DFT results

With GGA-PBE, we obtain for monoclinic hafnium titanate [P2/c] a theoretical band gap of 2.86 eV. When HfTiO4 (orthorhombic, Pbcn) is measured, the optical gap is 3.42 eV (nanostructure, nanocrystalline sputtered film, allowed indirect transition, optical transmission). With MACE-MPA-0 (machine-learned potential), we obtain for cubic Ba₂ZrSnO₆ [Fm3̄m] a lowest optical phonon at the zone centre (negative if imaginary) of 41.73 cm⁻¹. With GGA-PBEsol, we obtain for orthorhombic TaPt₃ [Pmmn] (-3% biaxial strain in the (001) plane) a volume of 14.9 Å³ per atom. Experimentally, unstrained TaPt3 (Pmmn) has a volume of 15.39 Å³/atom (diffraction). Calculations on orthorhombic SbTaO₄ [Cmmm] with CHGNet 0.3.0 (machine-learned potential) yield a lowest optical phonon at the zone centre (negative if imaginary) of -55.00 cm⁻¹. Calculations on orthorhombic SrPbRu₂O₆ [Pmma] (Pmma order with 67% unlike pairs) with GGA-PBE yield a magnetic moment of 0.38 μB per atom. With GGA-PBE, we obtain for SnO2 [P6222] a theoretical band gap of 2.01 eV. In the lab, SnO2 (tetragonal, P42/mnm) shows a band gap of 3.6 eV. Calculations on Ca2HfZrO6 [P4/mmm] (on the lattice of Sr2HfZrO6) with HSE06@PBE yield a theoretical smallest direct gap of 5.663 eV. Calculations on orthorhombic CsPbBr₂I [Imma] (Imma order) with GGA-PBEsol yield a density of 4.832 g/cm³, a mean distance to the nearest neighbour of 3.229 Å, a lattice constant a of 8.588 Å, a lattice constant b of 11.72 Å and a lattice constant c of 8.564 Å. Calculations on stishovite (silica) with DFT-LDA yield a formation energy of -3.32 eV per atom. In experiments on SiO2 (P42/mnm), the formation enthalpy is -874.4 kJ/mol (stishovite, 298 K). Calculations on 1T-SnSSe (P3m1 order with 50% unlike pairs) with rev-vdW-DF2 yield an energy relative to the P3m1 order with 20% unlike pairs of 2.370 meV/atom. Calculations on cubic Mg₃NiO₄ [Pm3̄m] with DFT-LDA (remark: not the ground state) yield a density of states within about 0.2 eV of the Fermi level of 0.192 states/eV per atom, a spin polarisation near the Fermi level of -0.95 %, a shear modulus (Hill average) of 131.5 GPa, a Young's modulus (Hill average) of 320.7 GPa, an elastic constant C11 of 371.2 GPa and an elastic constant C12 of 99.84 GPa. Calculations on Fe4Pt5Ni7 [P-4m2] (+3% shear strain between [100] and [001]) with EAM (force field) yield an energy relative to the unstrained cell of 3.033 meV/atom and a shear stress of 2.732 GPa. Calculations on monoclinic TiW₄ [C2/m] (-2.25% uniaxial strain along [010], other dimensions held) with PET-OMat-S (machine-learned potential) yield an energy relative to the unstrained cell of 9.843 meV/atom and a uniaxial stress, positive in tension of -8.925 GPa. With GGA-PBE, we obtain for orthorhombic Sr₂ZrO₄ [Pbam] (-1% biaxial strain in the (010) plane) a theoretical band gap of 3.62 eV. Calculations on Cr3Fe3C [Fd-3m] with GGA-PBE yield a lattice constant a of 10.51 Å. Calculations on rock-salt strontium selenide [Fm3̄m] with GGA-PBEsol yield a theoretical smallest direct gap of 2.627 eV. Measurements on SrSe (Fm-3m) find a smallest direct gap of 4.47 eV (NaCl structure, 2 K, at X). With MACE-MPA-0 (machine-learned potential), we obtain for AgNi4In [P-6m2] a lowest optical phonon at the zone centre (negative if imaginary) of -78.97 cm⁻¹. With GGA-PBE, we obtain for Ni4AgCuSn2 [P4/mmm] (+1.5% shear strain between [100] and [001]) a mean distance to the nearest neighbour of 2.599 Å, a shortest distance from Sn to its first shell of neighbours of 2.574 Å and a longest distance from Sn to its first shell of neighbours of 3.177 Å. Calculations on trigonal CaZn₂P₂ [P3̄m1] (+1.5% biaxial strain in the (11-20) plane) with GGA-PBEsol (remark: doubtful) yield a mean electronic relative permittivity of 11.39 and a long-wavelength refractive index (mean over directions) of 3.375. Calculations on trigonal Cd₃S₂Se [P3m1] with GGA-PBEsol yield a volume of 25.9 Å³ per atom. With DFT-LDA, we obtain for CuAlI3Br [Cm] (at 0.5 GPa) a volume of 27.8 Å³ per atom. Calculations on cubic cesium lead bromide (-0.8% uniaxial strain along [111]) with PBE0 yield a theoretical band gap of 2.96 eV. With GGA-PBE, we obtain for a two-dimensional crystal of Bi₃Sb₃Se₂STe₆ (+4.5% uniaxial strain in its plane, at right angles to a shortest lattice vector, other dimensions held) (remark: doubtful) an ionization energy of 5.91 eV. With PBE0@PBE, we obtain for a two-dimensional crystal of SrPbPI a theoretical band gap of 2.34 eV.